Lattice constant a: calculated and measured

Li8CeO6 (R-3)
- calculated, DFT (PBEsol): 5.58 Å
- measured: 5.643 Å (X-ray diffraction)

Eu5Bi3 (P63/mcm)
- calculated, DFT (PBEsol): 9.418 Å
- measured: 9.555 Å (diffraction structure determination)

D022-TiGa3
- calculated, DFT (PBE): 3.803 Å
- calculated, DFT (PBEsol): 3.746 Å
- measured: 3.789 Å (diffraction)
- measured: 3.79 Å (TiAl3 type (DO22))
- measured: 3.795 Å (diffraction)

Be2SiO4 (R-3)
- calculated, r2SCAN meta-GGA: 12.46 Å
- calculated, DFT (PBE): 12.57 Å
- calculated, DFT (PBEsol): 12.49 Å
- measured: 12.472 Å (phenacite, 298 K, X-ray diffraction)
- measured: 12.45 Å (phenakite)

spinel NiIn2S4
- calculated, DFT (PBEsol): 10.37 Å
- measured: 10.5 Å (spinel, 298 K)
- measured: 10.464 Å (spinel)
- measured: 10.518 Å (spinel)

RbInW2O8 (P-3m1)
- calculated, r2SCAN meta-GGA: 5.875 Å
- measured: 5.84 Å (diffraction)

CsMnI3 (P63/mmc)
- calculated, DFT (PBE): 8.376 Å
- calculated, r2SCAN meta-GGA: 8.283 Å
- measured: 8.18 Å (single crystal, X-ray diffraction)
- measured: 8.19 Å (diffraction)

L12 ScPt3 (Pm-3m)
- calculated, r2SCAN meta-GGA: 3.978 Å
- calculated, DFT (PBEsol): 3.952 Å
- calculated, DFT (PBE): 4.005 Å
- measured: 3.954 Å (diffraction)

L10 VRh
- calculated, r2SCAN meta-GGA: 2.719 Å
- calculated, DFT (PBEsol): 2.699 Å
- measured: 2.749 Å (diffraction)

elpasolite Rb2NaAlF6
- calculated, r2SCAN meta-GGA: 8.26 Å
- calculated, DFT (PBEsol): 8.318 Å
- measured: 8.309 Å (single crystal, single-crystal X-ray diffraction)
- measured: 8.291 Å (single crystal, 293 K, single-crystal X-ray diffraction)

ScAu (Pm-3m)
- calculated, PBE0: 3.392 Å
- calculated, DFT (PBEsol): 3.356 Å
- calculated, r2SCAN meta-GGA: 3.384 Å
- measured: 3.369 Å (experimental lattice constant quoted from earlier work)

CaC2 (I4/mmm)
- calculated, HSE06 hybrid DFT: 3.878 Å
- calculated, DFT (PBE): 3.888 Å
- calculated, DFT (PBEsol): 3.82 Å
- measured: 3.886 Å (powder, diffraction)
- measured: 3.87 Å (C11, CaC2 type, form stable below 480 C)
- measured: 3.878 Å (tetragonal)
- measured: 3.89 Å (I, tetragonal)

CaMg2 (P63/mmc)
- calculated, PBE0: 6.209 Å
- calculated, HSE06 hybrid DFT: 6.21 Å
- calculated, DFT-LDA: 6.091 Å
- measured: 6.239 Å (hexagonal)
- measured: 6.253 Å (diffraction)
- measured: 6.23 Å (hP12)

HfAu2 (I4/mmm)
- calculated, DFT (PBE): 3.578 Å
- calculated, HSE06 hybrid DFT: 3.551 Å
- calculated, PBE0: 3.555 Å
- measured: 3.52 Å (MoSi2 type)
- measured: 3.527 Å (MoSi2 type)

DyNiB4 (I4/mmm)
- calculated, DFT (PBE): 7.526 Å
- measured: 7.536 Å (298 K)

filled skutterudite EuOs4P12
- calculated, PBE+U: 8.134 Å
- measured: 8.079 Å (filled skutterudite)